MACE-MPA-0+D3(BJ) (machine-learned potential) gives BaVZnF6 in P312 a lowest ω<sub>opt</sub>(Γ) (< 0 if imaginary) of 55.03 cm-1.
rSCAN predicts that TiNiSi<sub>2</sub> in Pmn2<sub>1</sub>, #31 has a DOS within ~0.2 eV of E<sub>F</sub> of 0.341 states/eV per atom.
PBEsol+D3 predicts that Cs3SeO4H in P-43m has an average volume per atom of 24.0 Å³ per atom.
DFT (PBEsol) gives scheelite lutetium vanadate (at a pressure of 10 GPa) a theoretical lowest direct bandgap of 2.563 eV. Experiment gives LuVO4 (I41/amd) at ambient pressure a band gap of 3.76 eV (optical absorption).